DFT results

Within SevenNet-0 (machine-learned potential), ordered Ta0.5Nb0.5C [Imma] is found to have a bulk modulus of 306 GPa. ordered ZnSn0.5Si0.5O3 [R3] was studied in MACE-MPA-0 (machine-learned potential), where its bulk modulus equals 203 GPa. Within MACE-MPA-0 (machine-learned potential), Ti3Ni3GeSi2 [P-6] is found to have a bulk modulus of 167 GPa. Within r²SCAN, ThSb2 [P4/nmm] is found to have a bulk modulus of 77 GPa. magnesium manganese zinc oxide (Mg3MnZn2O6) [P3m1] was studied in MACE-MPA-0 (machine-learned potential) (remark: not the ground state), where its bulk modulus equals 122 GPa. rock-salt lanthanum monoselenide was studied in r²SCAN, where its bulk modulus equals 74 GPa. Experiment gives it a bulk modulus of 74 GPa (powder, synchrotron X-ray diffraction in a diamond anvil cell). tungsten molybdenum rhenium sulfide (W2MoReS8) [Pmm2] was studied in GFN1-xTB (tight binding) (remark: doubtful: it relaxed to a cell whose proportions differ from the given one's by over 8%), where its bulk modulus equals 56 GPa. Within PBEsol, hafnium silicon selenide [P4/nmm] is found to have a bulk modulus of 130 GPa. Within MACE-MPA-0 (machine-learned potential), intermetallic CoNi3Cu2Sn2 [Pm] is found to have a bulk modulus of 146 GPa. Within PET-MAD-S 1.6 (machine-learned potential), hafnium ruthenium nitride (HfRu2N3) [P-3m1] is found to have a bulk modulus of 287 GPa. indium aluminum nitride (In2AlN3) [I-4m2] was studied in PET-MAD-S 1.6 (machine-learned potential), where its bulk modulus equals 160 GPa. Within LDA, intermetallic Li3Zn [Fm-3m] is found to have a bulk modulus of 31 GPa. ordered GaP0.5As0.25Sb0.25 [R3m] (at the lattice parameters of In4P2AsSb) was studied in MACE-MPA-0+D3(BJ) (machine-learned potential), where its bulk modulus equals 19 GPa. NaGaSTe [R3m] was studied in PET-MAD-S 1.6+D3(BJ) (machine-learned potential), where its bulk modulus equals 29 GPa. intermetallic TiNb [Cmmm] was studied in MACE-MPA-0 (machine-learned potential), where its bulk modulus equals 115 GPa. Within PET-OMat-S+D3(BJ) (machine-learned potential), In2Ga2AsPSb2 [Pm] is found to have a bulk modulus of 52 GPa. RbCs3BrICl2 [P4/mmm] was studied in PBEsol, where its bulk modulus equals 13 GPa. B3N2P [Cm] was studied in rev-vdW-DF2, where its bulk modulus equals 164 GPa. ordered In0.75Al0.25Sb0.25As0.75 [P3m1] was studied in PBE+D3, where its bulk modulus equals 51 GPa. ordered Sc0.5In0.5N [P-4m2] was studied in PBEsol, where its bulk modulus equals 141 GPa. Within LDA, InAlAsBi [R3m] is found to have a bulk modulus of 52 GPa. Within MACE-MPA-0 (machine-learned potential), hcp elemental magnesium is found to have a bulk modulus of 38 GPa. As measured, it has a bulk modulus of 35.6 GPa (isothermal). Within r²SCAN, wurtzite indium monoarsenide [P6_3mc] is found to have a bulk modulus of 57 GPa. In experiments on InAs (zincblende, F-43m), the bulk modulus is 60 GPa. intermetallic MoRh3 [Pm-3m] (at the lattice parameters of NbRh3) was studied in r²SCAN, where its bulk modulus equals 255 GPa. Within CHGNet 0.3.0 (machine-learned potential), rock-salt hafnium(III) nitride is found to have a bulk modulus of 248 GPa. When it is measured, the bulk modulus is 306 GPa (rock salt). SbTe [Fm-3m] (started as rocksalt) was studied in LDA, where its bulk modulus equals 59 GPa. Within PET-OMat-S (machine-learned potential), Co4HfZrSi4 [C2/m] is found to have a bulk modulus of 180 GPa. Within PBE, high cristobalite (silicon(IV) oxide) is found to have a bulk modulus of 145 GPa. Experiment gives SiO2 (amorphous, fused silica) a bulk modulus of 36.6 GPa. Al [Fm-3m] was studied in rev-vdW-DF2, where its bulk modulus equals 73 GPa. Experimentally, it has a bulk modulus of 75.2 GPa (isothermal). Within PBEsol, B1 tantalum(IV) carbide (under 3 GPa) is found to have a bulk modulus of 359 GPa. Measurements on TaC (Fm-3m) at ambient pressure find a bulk modulus of 344 GPa (room-temperature experiment of Brown et al. 1966). Within PET-OMat-S (machine-learned potential), tritin tetranitride [P31c] is found to have a bulk modulus of 106 GPa. Experimentally, Sn3N4 (γ, spinel, Fd-3m) has a bulk modulus of 149 GPa (equation of state). ordered CuS0.8Se0.2 [R3m] was studied in PET-OMat-S (machine-learned potential), where its bulk modulus equals 81 GPa.